Computed values

| Compound | Space group | System | Theory | Remark | Result | experiment |
|---|---|---|---|---|---|---|
| Hf₂SnV₂S₁₀ (hafnium tin vanadium sulfide) | P-3m1, No. 164 | - | GGA-PBEsol | doubtful: it includes the strain energy of another functional's geometry | E_form -1.07 eV atom⁻¹ | - |
| Na₂CdSiS₄ | I-42m, No. 121 | - | LC-ωPBE | - | calculated bandgap 8.17 eV | - |
| Cs₄K₂SbP | P-6m2, No. 187 | - | r²SCAN | doubtful | harmonic mean of the directional hole effective masses 1.544 m0 | - |
| Hf₅Se₃S | Cm, No. 8 | on the lattice of Ti5Se3S | r²SCAN | - | density of states N(E) averaged over approximately EF ± 0.2 eV 0.452 states/eV per atom | - |
| CaRhAs (calcium rhodium arsenide) | P2₁3, No. 198 | - | WC | - | density of states N(E) averaged over approximately EF ± 0.4 eV 0.360 states/eV per atom | - |
| NbF₅ (niobium fluoride) | P4/n, No. 85 | at 1.5 GPa | r2SCAN+D3(BJ) | - | volume 12.5 Å³ per atom | NbF5 (C2/m) at ambient pressure: volume 14.72 Å³/atom (diffraction) |
| Co3PdGe4 | C2/m | - | r²SCAN | - | E_form -0.09 eV atom⁻¹ | - |
| ReFeRhGe | F-43m | - | HSE | - | density of states N(E) averaged over approximately EF ± 0.2 eV 0.433 states/eV per atom; spin polarization near EF 49.69 %; largest single-site spin moment (m_max) 2.504 Bohr magnetons | - |
| Y₃Ga₂PbGe (yttrium gallium lead germanide) | Cm, No. 8 | - | PET-OMAD-S (machine-learned potential) | - | minimum optical phonon frequency ω_min at the Γ point (imaginary modes negative) 56.21 cm^-1 | - |
| Ta-Fe compound Ta₅Fe | Cmmm, No. 65 | spins ferromagnetic | GGA-PBEsol | - | magnetic moment per atom 0.02 μB per atom | - |
| YW₄Cu₃O₁₂ (yttrium tungsten copper oxide) | Im-3, No. 204 | on the lattice of YCr4Cu3O12 | r²SCAN | - | ν (Hill average) 0.434 | - |
| delafossite AgAlO2 | R-3m | +0.75% uniaxial strain along [11-20] | HLE16 | - | calculated bandgap 2.32 eV | unstrained AgAlO2 (3-layer polytype, R-3m): band gap 3.2 eV (powder, diffuse reflectance) |
| Nb₄TiC₃ (niobium titanium carbide) | P6₃/mmc, No. 194 | - | GAM | - | density of states N(E) averaged over approximately EF ± 0.4 eV 0.685 states/eV per atom | - |
| Zn₄S₂SeTe | Fmm2, No. 42 | - | HSE | - | volume 22.8 Å³ per atom | - |
| Mn-Pd compound Mn₃Pd₇ | C2/m, No. 12 | spins alternating (010) planes | r²SCAN | - | density of states N(E) averaged over approximately EF ± 0.4 eV 0.599 states/eV per atom; largest single-site spin moment (m_max) 4.119 Bohr magnetons | - |
| Zr-Fe-Zn compound Zr₅FeZn₄ | P4/mmm, No. 123 | - | GGA-PBEsol | without LO-TO splitting | highest optical phonon frequency at Γ 228 cm^-1 | - |
| Mn₂Ir₃Ge (manganese iridium germanide) | P6₃/mmc, No. 194 | - | TASK | not the ground state | magnetic moment per atom 1.50 μB per atom | - |
| WMo2S6 | - | sheet, +4.5% biaxial strain in its plane | HSE | - | calculated direct band gap 1.120 eV; harmonic mean of the directional hole effective masses 1.690 m0; strain energy 63.53 meV per atom; average in-plane stress σ2D (+ tensile, − compressive) 7.205 N/m | - |
| La₂Y₃ScO₉ (lanthanum yttrium scandium oxide) | P3m1, No. 156 | - | r²SCAN | - | conduction-band effective mass 1.70 m0 | - |
| LaMnNP | P4/nmm, No. 129 | +3% biaxial strain in the (001) plane | HSE | - | calculated bandgap 0.00 eV | - |
| LaBi₂O₄I | P4/mmm, No. 123 | - | MS2 | - | volume 19.3 Å³ per atom | volume 19.32 Å³/atom (diffraction) |
| ZrHfSiGe | Pmmm | - | MACE-MPA-0 (machine-learned potential) | - | Hill-averaged shear modulus GH 40.16 GPa; Young's modulus (Voigt–Reuss–Hill average) 109.7 GPa; ν (Hill average) 0.366; polycrystalline longitudinal elastic wave velocity vl 4.809 km s⁻¹; transverse acoustic velocity vT in polycrystalline form 2.209 km s⁻¹; Debye temperature from elastic wave velocities 279.3 K | - |
| WSe₂ (tungsten selenide) | P-6m2, No. 187 | -1.5% biaxial strain in the (0001) plane | GFN1-xTB (tight binding) | doubtful: it relaxed to a cell whose proportions differ from the given one's by over 8% | calculated direct band gap 2.169 eV | unstrained WSe2 (2H, P63/mmc): smallest direct gap 1.78 eV (single crystal, 117 K, A exciton series limit, n = 2 to 5, thickness above 200 nm, exciton absorption series) |
| In₃Ga₅Se₅S₃ | P3m1, No. 156 | - | r2SCAN+D3(BJ) | - | unit-cell parameter a 3.791 Å; cell parameter along the c axis 32.31 Å; D_calc 4.890 g cm⁻³; average nearest-neighbor distance 2.476 Å; d_min(In–first shell) 2.503 Å; longest center-to-vertex distance in the In coordination polyhedron 2.786 Å | - |
| NaNCO | Cm, No. 8 | - | LDA | doubtful | harmonic mean of the directional hole effective masses 2.476 m0 | - |
| Mg2ZrTiO6 | R3 | - | r²SCAN | doubtful | harmonic mean of the directional hole effective masses 2.158 m0 | - |
| Fe4NiAl5 | P4/mmm | - | PBEsol+DMFT | - | largest long-lived d-shell local moment in the paramagnetic state 0.645 Bohr magnetons; instantaneous d-shell moment (maximum over sites) 1.750 Bohr magnetons; quasiparticle mass enhancement factor m*/mb 1.677 | - |
| ErAgIn | P-62m | - | WC | - | calculated bandgap 0.00 eV | - |
| Ti-Nb-Cu compound Ti₅NbCu₆ | Immm, No. 71 | - | GGA-PBEsol | without LO-TO splitting | highest optical phonon frequency at Γ 303 cm^-1 | - |
| AuCuBi2O2S2 | P-4m2 | - | GW (G0W0 from r2SCAN) | - | calculated direct band gap 1.105 eV; median ħω of optical transitions 4.610 eV | - |
| CdI2-type NiO₂ | - | -1.6% uniaxial strain along [1-100] | HSE06+D3 | - | strain energy 3.030 meV per atom; longitudinal stress in uniaxial tension (+) or compression (−) -5.964 GPa | - |
| PdFeCl₄ (palladium iron chloride) | I-4, No. 82 | spins up-up-down-down | WC | - | largest single-site spin moment (m_max) 3.300 Bohr magnetons; relative energy ΔE (FM start = 0) 41.36 meV per Fe atom | - |